{"formula": "SrCa2Ga2As4", "sg": "C2/m", "xc": "PET-OMat-S (machine-learned potential)", "remark": "without LO-TO splitting", "highest optical phonon frequency at Γ [cm^-1]": 241}
{"formula": "CaCuIn₅", "sg": "P4/mmm", "xc": "DFT (PBEsol)", "remark": "without LO-TO splitting", "highest optical phonon frequency at Γ [cm^-1]": 193}
{"formula": "RbBrF2", "sg": "P63/mmc", "case": "-1% biaxial strain in the (0001) plane", "xc": "AM05", "remark": "without LO-TO splitting", "highest optical phonon frequency at Γ [cm^-1]": 508}
{"formula": "RhPt", "sg": "P4/nmm", "xc": "HSE06 hybrid DFT", "remark": "without LO-TO splitting", "highest optical phonon frequency at Γ [cm^-1]": 244}
{"formula": "calcium difluoride", "sg": "Fm3̄m", "case": "+2.25% shear strain between [110] and [001]", "xc": "DFT-LDA", "remark": "without LO-TO splitting", "highest optical phonon frequency at Γ [cm^-1]": 340, "observed": "unstrained CaF2 (fluorite, Fm-3m): highest zone-centre phonon 320 cm⁻¹ (Raman spectroscopy)"}
{"formula": "MgAl₂GeN₄", "sg": "Pm", "xc": "SevenNet-0 (machine-learned potential)", "remark": "without LO-TO splitting", "highest optical phonon frequency at Γ [cm^-1]": 817}
{"formula": "MgY₂ZrN₄", "sg": "I4̄2m", "xc": "DFT (PBEsol)", "remark": "without LO-TO splitting", "highest optical phonon frequency at Γ [cm^-1]": 670}
{"formula": "Sb2Se2Te", "sg": "R-3m", "case": "+4.5% shear strain between [11-20] and [0001]", "xc": "PBEsol+D3(BJ)", "remark": "without LO-TO splitting", "highest optical phonon frequency at Γ [cm^-1]": 199}
{"formula": "Cd₂GeSiN₄", "sg": "I4̄", "xc": "DFT (PBEsol)", "remark": "without LO-TO splitting", "highest optical phonon frequency at Γ [cm^-1]": 832}
{"formula": "CrB-type tantalum monoboride", "case": "+1.6% biaxial strain in the (001) plane, other dimensions held", "xc": "DFT (PBEsol)", "remark": "without LO-TO splitting", "highest optical phonon frequency at Γ [cm^-1]": 612}
{"formula": "MgZrRu₄", "sg": "F4̄3m", "case": "on the lattice of MgZrCo4", "xc": "PET-OMat-S (machine-learned potential)", "remark": "without LO-TO splitting", "highest optical phonon frequency at Γ [cm^-1]": 469}
{"formula": "MgLu2GeO6", "sg": "R3", "case": "+2.4% biaxial strain in the (0001) plane", "xc": "DFT (PBEsol)", "remark": "without LO-TO splitting", "highest optical phonon frequency at Γ [cm^-1]": 630}
{"formula": "Tl₂SeSO₅", "sg": "P1", "xc": "r2SCAN meta-GGA", "remark": "without LO-TO splitting", "highest optical phonon frequency at Γ [cm^-1]": 1088}
{"formula": "Mg7Se3Te4", "sg": "R3m", "xc": "DFT (PBEsol)", "remark": "without LO-TO splitting", "highest optical phonon frequency at Γ [cm^-1]": 316}
{"formula": "CaMgAgY", "sg": "F4̄3m", "xc": "HSE06 hybrid DFT", "remark": "without LO-TO splitting", "highest optical phonon frequency at Γ [cm^-1]": 220}
{"formula": "Pb₂SnF₈", "sg": "C2/m", "xc": "r2SCAN meta-GGA", "remark": "without LO-TO splitting", "highest optical phonon frequency at Γ [cm^-1]": 585}
{"formula": "LaYCN₂O₂", "sg": "P3m1", "xc": "r2SCAN meta-GGA", "remark": "without LO-TO splitting", "highest optical phonon frequency at Γ [cm^-1]": 2113}
{"formula": "LiGaSSe", "sg": "I2₁2₁2₁", "case": "-3% biaxial strain in the (010) plane", "xc": "PBEsol+D3", "remark": "without LO-TO splitting", "highest optical phonon frequency at Γ [cm^-1]": 445}
{"formula": "In₃Al₂P₂As₃", "sg": "Imm2", "case": "+1.5% shear strain between [100] and [001]", "xc": "MACE-MPA-0 (machine-learned potential)", "remark": "without LO-TO splitting", "highest optical phonon frequency at Γ [cm^-1]": 376}
{"formula": "Sc₂ZnAl₃", "sg": "R3̄m", "case": "+1.5% biaxial strain in the (0001) plane", "xc": "HSE06 hybrid DFT", "remark": "without LO-TO splitting", "highest optical phonon frequency at Γ [cm^-1]": 413}
{"formula": "Ta2Hf3VC3", "sg": "P3m1", "xc": "DFT (PBEsol)", "remark": "without LO-TO splitting", "highest optical phonon frequency at Γ [cm^-1]": 626}
{"formula": "Ca₃Ag₂", "sg": "P3̄m1", "xc": "DFT (PBEsol)", "remark": "without LO-TO splitting", "highest optical phonon frequency at Γ [cm^-1]": 181}
{"formula": "Ba2V2O7", "sg": "C2/m", "xc": "DFT (PBEsol)", "remark": "without LO-TO splitting", "highest optical phonon frequency at Γ [cm^-1]": 896}
{"formula": "TiAuIn", "sg": "F-43m", "xc": "WC", "remark": "without LO-TO splitting", "highest optical phonon frequency at Γ [cm^-1]": 194}